| Compound | Space group | Case | Method | Remark | Result | measured |
|---|---|---|---|---|---|---|
| W2MoS6 | P3m1 | (0001) plane strained biaxially by -3% | r²SCAN+D3(BJ) | - | strain-induced change in total energy 32.55 meV per atom; average in-plane stress (tensile positive) -10.14 GPa | - |
| SnSi11 | P3m1 | - | SevenNet-l3i5 (machine-learned potential) | without LO-TO splitting | highest-frequency Γ mode without LO–TO splitting 424 1/cm | - |
| CrPS4 | - | sheet | rSCAN | - | highest spin magnetic moment among all atomic sites 2.941 Bohr magnetons | - |
| Mo2TiVO8 | Pmmm | - | PET-OMat-S (machine-learned potential) | doubtful: it relaxed to a cell whose proportions differ from the given one's by over 8%; without LO-TO splitting | highest-frequency Γ mode without LO–TO splitting 745 1/cm | - |
| rock-salt lithium chloride | Fm-3m | - | GGA-PBEsol | - | calculated band gap 6.06 eV | optical gap 8.6 eV (lowest absorption peak) |
| Nb2CSn MAX phase | - | - | GGA-PBEsol | - | frequency of the lowest Γ-point optical mode (negative values denote imaginary frequencies) 76.28 1/cm | - |
| TaInO2 | P-6m2 | - | GGA-PBEsol | - | mean density of states in a window of roughly ±0.2 eV centred on EF 0.312 states/eV per atom | - |
| TaOBr3 (tantalum oxide tribromide) | C2/m | - | rVV10 | without LO-TO splitting | highest-frequency Γ mode without LO–TO splitting 785 1/cm | - |